- delta-AuSn (P63/mmc), Cd substituting for Au, 1 in 16: DFT-r2SCAN a-axis lattice constant 4.382 Å, unit cell dimension c 5.583 Å, mean dopant–neighbour distance over the 8 closest atoms 2.931 Å, atomic volume change ΔΩ/Ω0 0.896 %
- Ge₇S₃Se₄ (Cm, #8): DFT-PBEsol a-axis lattice constant 6.671 Å, lattice parameter b 3.851 Å, unit cell dimension c 22.79 Å
- Pt₂MnTa (P4/mmm, #123), Ta-site Hf, 1 in 8: DFT-r2SCAN a-axis lattice constant 3.908 Å, unit cell dimension c 3.967 Å, mean dopant–neighbour distance over the 12 closest atoms 2.806 Å, atomic volume change ΔΩ/Ω0 0.634 %
- Mn₂Ca₂O₂SSe (P1, #1), Mn-site Al (9-fold site), 1 in 8: DFT-HSE06 a-axis lattice constant 5.868 Å, lattice parameter b 7.055 Å, unit cell dimension c 7.620 Å, mean dopant–neighbour distance over the 2 closest atoms 1.768 Å, atomic volume change ΔΩ/Ω0 -0.710 %
- TiSi₂C₃ (Cm, #8), Si-site Ga (site 1 of 4), 1 in 16: DFT-r2SCAN a-axis lattice constant 16.67 Å, lattice parameter b 3.185 Å, unit cell dimension c 5.102 Å, mean dopant–neighbour distance over the 4 closest atoms 2.046 Å, atomic volume change ΔΩ/Ω0 0.725 %
- AlTaTi (P6₃/mmc, #194): DFT-r2SCAN a-axis lattice constant 4.584 Å, unit cell dimension c 5.457 Å, density ρ 8.553 g/cm^3, average nearest-neighbour interatomic distance 2.674 Å, shortest interatomic distance d_min 2.647 Å
- MoYBa₂O₆ (Fm-3m, #225): DFT-r2SCAN a-axis lattice constant 8.391 Å [expt.: a = 8.392 Å (297.8 K, neutron powder diffraction)]
- TaLaBa₂O₆ (R-3, #148), Ta-site Ca, 1 in 4: DFT-HSE06 a-axis lattice constant 6.176 Å, unit cell dimension c 14.91 Å, mean dopant–neighbour distance over the 6 closest atoms 2.275 Å, atomic volume change ΔΩ/Ω0 1.932 %
- MnCo2Ge (Fm-3m), In substituting for Mn, 1 in 8: DFT-PBEsol a-axis lattice constant 5.692 Å, mean dopant–neighbour distance over the 8 closest atoms 2.525 Å, atomic volume change ΔΩ/Ω0 2.098 %
- Al₂CuPd (P4/mmm, #123): DFT-r2SCAN a-axis lattice constant 4.247 Å, unit cell dimension c 3.017 Å
- Fe₈Mo₃Sc (P3m1, #156), Mo-site vanadium (next to 12 Fe and 4 Mo), 1 in 9: DFT-r2SCAN (remark: doubtful) a-axis lattice constant 4.836 Å, unit cell dimension c 7.879 Å, mean dopant–neighbour distance over the 16 closest atoms 2.835 Å, atomic volume change ΔΩ/Ω0 -0.393 %
- InLa₂Ge₂ (P4/mbm, #127), La-site Zr, 12.5% Zr: DFT-r2SCAN a-axis lattice constant 7.691 Å, unit cell dimension c 4.335 Å, mean dopant–neighbour distance over the 15 closest atoms 3.446 Å, atomic volume change ΔΩ/Ω0 -3.241 %
- wolframite-type GaTaO4 (P2/c), Pt substituting for Ga, 25% Pt: DFT-HSE06 a-axis lattice constant 4.604 Å, lattice parameter b 5.657 Å, unit cell dimension c 5.004 Å, mean dopant–neighbour distance over the 6 closest atoms 2.082 Å, atomic volume change ΔΩ/Ω0 2.521 %
- Bi₂Pd₄Sr₃Sb₂ (P-3m1, #164), Sb-site Sn, 16.7% Sn: DFT-r2SCAN a-axis lattice constant 4.769 Å, unit cell dimension c 14.48 Å, mean dopant–neighbour distance over the 10 closest atoms 3.202 Å, atomic volume change ΔΩ/Ω0 0.811 %
- Cu₁₃Pd₂ (P-1, #2): DFT-r2SCAN a-axis lattice constant 5.720 Å, lattice parameter b 5.769 Å, unit cell dimension c 6.292 Å
- MgPtCu4 (F-43m), In substituting for Mg, 1 in 4: DFT-r2SCAN a-axis lattice constant 6.813 Å, mean dopant–neighbour distance over the 16 closest atoms 2.872 Å, atomic volume change ΔΩ/Ω0 0.795 %